Calculated properties

Task: estimate the GGA-PBEsol result for Mg<sub>4</sub>IrCuGe<sub>2</sub> (space group P-6m2, #187) (remark: without LO-TO splitting).
Answer: top zone-centre optical mode 324 cm⁻¹

Task: estimate the r²SCAN result for ordered Hg<sub>0.25</sub>Zn<sub>0.75</sub>Se (space group P-43m, #215) (on the lattice of HgZn3S4) (remark: without LO-TO splitting).
Answer: top zone-centre optical mode 272 cm⁻¹

Task: estimate the PET-MAD-S 1.6 (machine-learned potential) result for ordered Zn<sub>0.25</sub>Cd<sub>0.75</sub>Te<sub>0.75</sub>S<sub>0.25</sub> (space group Cm, #8) (remark: without LO-TO splitting).
Answer: top zone-centre optical mode 274 cm⁻¹

Task: estimate the r²SCAN result for ordered ZnSn<sub>0.75</sub>Ge<sub>0.25</sub>N<sub>2</sub> (space group P1, #1) (at 5 GPa) (remark: without LO-TO splitting).
Answer: top zone-centre optical mode 732 cm⁻¹

Q: What does PET-OMAD-S (machine-learned potential) give for Ba<sub>2</sub>SrO<sub>3</sub> (space group P-3m1, #164) (remark: without LO-TO splitting)?
A: The top zone-centre optical mode is 393 cm⁻¹.

Q: What does r²SCAN give for BeZn2STeSe (space group C2) (remark: without LO-TO splitting)?
A: The top zone-centre optical mode is 502 cm⁻¹.

Task: estimate the HSE result for YNiAuZn (space group R3m) (+2.25% biaxial strain in the (0001) plane) (remark: without LO-TO splitting).
Answer: top zone-centre optical mode 183 cm⁻¹

Q: What does r²SCAN give for ScRhPdCd (space group F-43m) (remark: without LO-TO splitting)?
A: The top zone-centre optical mode is 211 cm⁻¹.

Task: estimate the r²SCAN result for Sr<sub>2</sub>Cr<sub>3</sub>As<sub>2</sub>O<sub>2</sub> (space group I-4m2, #119) (-1% biaxial strain in the (001) plane) (remark: without LO-TO splitting).
Answer: top zone-centre optical mode 506 cm⁻¹

Q: What does GGA-PBEsol give for KO<sub>3</sub>Cl phase II (remark: without LO-TO splitting)?
A: The top zone-centre optical mode is 899 cm⁻¹.
In the lab, KO3Cl (P21/m) shows a highest zone-centre phonon of 982 cm⁻¹ (Raman).

Q: What does r²SCAN give for HgAlSe (space group P-6m2, #187) (remark: without LO-TO splitting)?
A: The top zone-centre optical mode is 393 cm⁻¹.

Q: What does GGA-PBEsol give for Mn<sub>3</sub>Si (space group Fm-3m, #225) (remark: doubtful; without LO-TO splitting)?
A: The top zone-centre optical mode is 366 cm⁻¹.

Q: What does HSE give for Fe<sub>4</sub>HfSi<sub>3</sub> (space group P4/mmm, #123) (-3% biaxial strain in the (001) plane) (remark: without LO-TO splitting)?
A: The top zone-centre optical mode is 472 cm⁻¹.

Task: estimate the rVV10 result for ordered InBr<sub>2</sub>I<sub>0.5</sub>Cl<sub>0.5</sub> (space group Cm, #8) (on the lattice of Sc2Br4ICl) (remark: without LO-TO splitting).
Answer: top zone-centre optical mode 226 cm⁻¹

Q: What does GGA-PBEsol give for ordered Ga<sub>0.5</sub>Al<sub>0.5</sub>As<sub>0.5</sub>Sb<sub>0.5</sub> (space group R3m, #160) (+1.5% shear strain between [11-20] and [0001]) (remark: without LO-TO splitting)?
A: The top zone-centre optical mode is 358 cm⁻¹.

Task: estimate the SOGGA result for YFe<sub>2</sub>Ga<sub>2</sub>C (space group P4/mmm, #123) (-1.5% biaxial strain in the (001) plane) (remark: without LO-TO splitting).
Answer: top zone-centre optical mode 648 cm⁻¹